According to PBEsol+DMFT, NbAuB (P-62m) (on the lattice of NbNiB) has a largest lasting moment of a d shell in the paramagnet of 0.083 μB, a largest instantaneous moment of a d shell of 1.707 μB and a mass enhancement of the quasiparticles of 1.080.

At the PBEsol level, Hf₂MoTiN₂ (Amm2, orthorhombic) shows a lowest optical phonon at the zone centre (negative if imaginary) of -35.77 cm⁻¹.

At the r2SCAN level, Pb₄SnS₄Se (R3̄m, rhombohedral) (under biaxial strain of +2% in the (0001) plane) shows a volume of 27.3 Å³ per atom.

According to PBEsol, Cu₅Ag (F4̄3m, cubic) (remark: without LO-TO splitting) has a highest zone-center phonon frequency of 376 cm⁻¹.

According to HSE06, hexagonal lithium peroxide (P6₃/mmc, hexagonal) (+1.6% (101̄0) biaxial strain, out-of-plane dimension fixed) has a calculated band gap of 4.12 eV. Measurements on unstrained LiO (P63/mmc) find an optical gap of 3.0 eV (powder, 295 K, UV/Vis diffuse reflectance).

According to PBEsol, ScIn₃Ga₂N₆ (P3m1, trigonal) has an elastic constant C13 of 97.78 GPa, an elastic constant C33 of 265.7 GPa, an elastic constant C44 of 48.25 GPa, a Poisson's ratio (Hill average) of 0.324, a longitudinal speed of sound in a polycrystal of 6.124 km/s and a transverse speed of sound in a polycrystal of 3.126 km/s.

At the HSE06+BSE level, WO₂Cl₂ (tungsten dichloride dioxide) (Cmcm, orthorhombic) shows a binding energy of the lowest direct exciton of 1.002 eV and an energy of the lowest bright exciton of 2.991 eV.

At the HSE06+D3(BJ) level, AsSeF (P2₁/m, monoclinic) shows a formation energy of -0.94 eV per atom.